First-principles data

When Mg2PdH4 (space group I4/mmm, tetragonal) is calculated with PBEsol, the bulk elastic modulus is 79 GPa.

We ran rVV10 on C2I4O2Pt2 (space group C2/c, monoclinic) (at 1 GPa) and found that its atomic volume is 26.5 Å³/atom.

We ran LDA on Mn2AlAu (space group P4/mmm, tetragonal) (remark: doubtful) and found that its magneto-crystalline anisotropy energy per atom (positive values indicate an easy axis) is 0.316 meV per atom and its uniaxial magnetocrystalline anisotropy constant Ku (positive for easy axis) is 3.788 MJ/m³.

We ran optB88-vdW on MgGa2Se4 (space group R3m, rhombohedral) and found that its E_f is -0.73 eV atom⁻¹.

When Ga2Al2N3As (space group Cm, monoclinic) is calculated with LDA, the calculated band-gap energy is 0.00 eV.

When Sn3TeS3Se2 (space group P3m1, trigonal) (on the lattice of Pt3TeS3Se2) is calculated with r2SCAN+D3(BJ), the ⟨dNN⟩ is 2.588 angstrom and the average nearest-neighbor distance at the 6-coordinate Sn site is 2.609 angstrom.

We ran HISS on MoCo5 (space group Cmmm) (on the lattice of FeCo5) and found that its density of states within about 0.2 eV of the Fermi energy is 0.315 states/eV per atom, its spin polarization P close to the Fermi level is 1.75 % and its maximum local spin moment is 2.254 Bohr magnetons.

We ran rev-vdW-DF2 on SiSb4Se7 (space group P-3m1, trigonal) and found that its bulk elastic modulus is 40 GPa.

When Pd2Au2Sn (space group P3m1, trigonal) is calculated with LDA, the density of states within about 0.2 eV of the Fermi energy is 0.396 states/eV per atom.

We ran rSCAN on Pb6SSe4Te (space group P3m1, trigonal) and found that its atomic volume is 29.8 Å³/atom.

When Cd3SbI3 (space group Pm, monoclinic) is calculated with r²SCAN, the average nearest-neighbor distance at the 4-coordinate Cd site is 2.877 angstrom.

When C14H4S12 (space group P21, monoclinic) (-2.4% uniaxial strain along [100], other dimensions held) is calculated with HSE06+D3, the ⟨dNN⟩ is 1.432 angstrom, the distance from sulfur to the closest atom in its first coordination shell is 1.730 angstrom and the longest S bond length in the first coordination shell is 1.752 angstrom.

When NdCN2F (space group Cmcm, orthorhombic) is calculated with M05-2X, the maximum local spin moment is 3.931 Bohr magnetons.

We ran PBEsol on Sc5Ta4S (space group I4/mmm) (remark: doubtful) and found that its density of states within about 0.2 eV of the Fermi energy is 0.906 states/eV per atom.

When PbV2O6 (space group P-31m, trigonal) is calculated with r²SCAN, the E_f is -2.28 eV atom⁻¹. In the lab, PbV2O6 (Pnma) shows a formation enthalpy of -1842 kJ/mol, or -2.121 eV/atom (room-temperature solution calorimetry).

When YGaN2 (space group R-3m, rhombohedral) is calculated with r2SCAN-L, the atomic volume is 12.0 Å³/atom.